## Ba2CaMgCd2Sb2As2 in Cm
DFT (PBEsol) results
volume: 28.8 Å³ per atom

## Ba₃Y₄O₉ in R3
PET-MAD-S 1.6 (machine-learned potential) results
remark: doubtful
volume: 17.1 Å³ per atom

## TaRuCo₂ in P4/mmm
BEEF-vdW results
volume: 13.1 Å³ per atom

## Ta₂TiNb₁₂ in I4/m
r2SCAN meta-GGA results
volume: 17.9 Å³ per atom

## carbon dioxide in P4₂/mnm, at 0.5 GPa
HSE06+D3 results
remark: doubtful: two programs disagree under rVV10
volume: 14.3 Å³ per atom
lab value: CO2 (Pa-3) at ambient pressure: volume = 14.82 Å³/atom (150 K, diffraction)

## ZrFe₂In in P4/mmm
r2SCAN meta-GGA results
remark: doubtful: it relaxed to a cell whose proportions differ from the given one's by over 8%
volume: 17.0 Å³ per atom

## Zn₂In₂S₂Se₃ in P3̄m1
PET-MAD-S 1.6+D3(BJ) (machine-learned potential) results
volume: 23.1 Å³ per atom

## B20 PtAl in P2₁3
r2SCAN+rVV10 results
volume: 14.4 Å³ per atom

## ScMnGe in P4/nmm
r2SCAN meta-GGA results
remark: doubtful
volume: 17.9 Å³ per atom

## Y₆WO₁₂ in R3̄, at 8 GPa
DFT (PBEsol) results
volume: 12.7 Å³ per atom
lab value: Y6WO12 (R-3) at ambient pressure: volume = 13.45 Å³/atom (diffraction)

## silver lanthanum tungstate in I4̄
MACE-MPA-0 (machine-learned potential) results
volume: 14.6 Å³ per atom

## gamma-lithium phosphate
MACE-MPA-0 (machine-learned potential) results
volume: 10.3 Å³ per atom
lab value: volume = 9.85 Å³/atom (diffraction)

## Pt2TaS6 in C2/m
r2SCAN+rVV10 results
volume: 20.1 Å³ per atom

## 3R-niobium disulfide, +3% uniaxial strain along [11-20]
r2SCAN+D3(BJ) results
volume: 19.6 Å³ per atom

## Pt₇Pb in Fm3̄m, +2% biaxial strain in the (110) plane
GFN1-xTB (tight binding) results
volume: 17.9 Å³ per atom

## Rb2MoWCl12 in R-3m, +4.5% biaxial strain in the (0001) plane
PET-OMat-S (machine-learned potential) results
volume: 33.0 Å³ per atom

## ReW₃S₄Te₄ in Pm
rev-vdW-DF2 results
volume: 21.8 Å³ per atom

## Sc₂GeSe₄ in P1, P1 order with 61% unlike pairs
HSE06 hybrid DFT results
volume: 24.3 Å³ per atom

## CoCu₂Al₄ in C2/m
PET-OMat-S (machine-learned potential) results
volume: 13.6 Å³ per atom

## CsTlCu₂Br₄ in I222
DFT (PBEsol) results
volume: 33.3 Å³ per atom

## Ni₂B₃ in P6₃/mmc
DFT (PBEsol) results
volume: 8.2 Å³ per atom

## Hg₃TeSe₂ in Cmc2₁
DFT (PBEsol) results
volume: 30.8 Å³ per atom

## Cd₃HgS₄ in R3m
Stillinger-Weber (force field) results
volume: 24.9 Å³ per atom

## Ta₂Ir₅RuSi₄ in I4/mmm
DFT (PBEsol) results
volume: 13.7 Å³ per atom